DFT results

GW (G₀W₀@HSE06) gives K₂AgRhH₆ (space group P3̄m1, no. 164) (same cell size and shape as Rb₂AgRhH₆) a calculated bandgap energy of 4.5 eV.

DFT-r2SCAN predicts that BaSr₃Cl₄F₄ (space group I4mm, no. 107) has a static relative permittivity of 9.

DFT-r2SCAN predicts that YInGe2O7 (space group C2) (+2% biaxial strain in the (001) plane) has an energy difference ΔE with respect to the unstrained lattice of 6.045 meV per atom and a mean in-plane stress σ_∥ (positive = tensile) of 3.572 GPa.

DFT-PBEsol predicts that FeSc₃N (space group Pm3̄m, no. 221) has a lowest q = 0 optical phonon frequency ν_opt (minus sign if imaginary) of 94.56 cm⁻¹.

MACE-MPA-0 (machine-learned potential) predicts that Ir₂Ni (space group P3̄m1, no. 164) (ε_[112̄0] = +2%, uniaxial) has an energy difference ΔE with respect to the unstrained lattice of 7.135 meV per atom and an applied uniaxial stress (σ > 0 for tension) of 8.190 GPa.

DFT-PBEsol gives NiAs-type PtSn (space group P6₃/mmc, no. 194) (-1.5% biaxial strain parallel to (0001)) a volume of 20 Å^3/atom. When unstrained PtSn (P63/mmc) is measured, the volume is 19.81 Å³/atom (diffraction).

DFT-r2SCAN gives Li₂HgSnSeTe₃ (space group Cm, no. 8) a formation energy of -0.6 eV/atom.

DFT-HSE06 predicts that LuLi₂GaS₄ (space group I4̄, no. 82) has a calculated bandgap energy of 4.2 eV.

DFT-r2SCAN gives Ba₄Se₃Te (space group Pmmm, no. 47) a formation energy of -2.3 eV/atom.

DFT-PBEsol predicts that Li6AsSb (space group P-6m2) (remark: without LO-TO splitting) has a highest optical phonon frequency at Γ of 462 cm⁻¹.

DFT-HSE06 predicts that SnGe₆C (space group R3m, no. 160) has a calculated bandgap energy of 0.0 eV.

DFT-PBEsol gives Mg₃ZnSe₄ (space group I4̄2m, no. 121) a Debye temperature (elastic) of 245.3 K.

DFT-PBEsol gives SrLiSb (space group P6̄m2, no. 187) a formation energy of -0.9 eV/atom.

DFT-PBEsol predicts that CsNaMg₂Sb₂ (space group P4mm, no. 99) has a Debye temperature (elastic) of 162.2 K.

DFT-PBEsol predicts that La₂InSn₃Al₄ (space group Amm2, no. 38) (remark: without LO-TO splitting) has a highest optical phonon frequency at Γ of 268 cm⁻¹.

DFT-HSE06 gives Cs₂AgIrCl₆ (space group P3̄m1, no. 164) (remark: without LO-TO splitting) a highest optical phonon frequency at Γ of 313 cm⁻¹.

r2SCAN-L predicts that BeZnO₂ (space group I4̄2d, no. 122) has a volume of 9 Å^3/atom.

DFT-PBEsol gives D022 VPd3 (space group I4/mmm) (-2% biaxial strain in the (001) plane) a net magnetic moment μ of 0.1 μB/atom.

HSE06+BSE predicts that K₂B₂ZrO₆ (space group R3̄m, no. 166) has an E_b (lowest direct exciton) of 1.036 eV and a BSE refractive index at 589 nm of 1.855.

DFT-r2SCAN gives MnRu₃Sn₈ (space group P422, no. 89) a volume of 20 Å^3/atom.

DFT-PBEsol gives YInSe₂ (space group R3m, no. 160) a formation energy of -1.3 eV/atom.

DFT-PBEsol gives RhPtAl2 (space group Cmmm) a calculated bandgap energy of 0.0 eV.

DFT-HSE06 predicts that rhombohedral lanthanum orthoferrite (space group R3̄c, no. 167) has a largest local spin magnetic moment μ_spin of 4.189 Bohr magnetons. Measurements on LaFeO3 (orthorhombic perovskite, Pnma) find an ordered moment of 3.9 μB (for Fe).

SevenNet-0 (machine-learned potential) gives B₂AlInPAs₃ (space group Cm, no. 8) a transverse wave speed c_T in a polycrystalline solid of 2.557 km/s and a Debye temperature (elastic) of 319.8 K.

DFT-r2SCAN gives WMo₅ (space group Cmmm, no. 65) a volume of 16 Å^3/atom.

OFR2 predicts that BaMgIn₃ (space group I4̄m2, no. 119) has a formation energy of -0.5 eV/atom.

DFT-HSE06 gives NbZn₂Al (space group P4/mmm, no. 123) a calculated bandgap energy of 0.0 eV.

DFT-r2SCAN predicts that Mo₃Ag (space group Immm, no. 71) has an average DOS within approximately ±0.2 eV of the Fermi level of 0.767 states/eV per atom, a mean carrier speed at the Fermi energy of 4.168 10⁵ m/s, a directionally averaged bare plasma frequency of 5.290 eV and an orientation-averaged ρλ product of 8.530 10⁻¹⁶ Ω m².

DFT-r2SCAN predicts that HgGa₂S₂Se₂ (space group C2, no. 5) (at p = 2 GPa) has a calculated bandgap energy of 1.7 eV.

DFT-r2SCAN predicts that HgZnO₂ (space group R3m, no. 160) has a mass per unit volume of 8.691 g cm⁻³, an average distance from each atom to its closest neighbor of 2.027 Å, a lattice parameter along the a axis of 3.327 Å, a unit-cell parameter c of 35.62 Å and an average distance from the O site to its 4 nearest neighbors of 2.120 Å.

TPSS gives CdAlAsSe (space group R3m, no. 160) a formation energy of -0.5 eV/atom.

MACE-MPA-0 (machine-learned potential) gives Pd₂AgAs (space group Fm3̄m, no. 225) a volume of 16 Å^3/atom.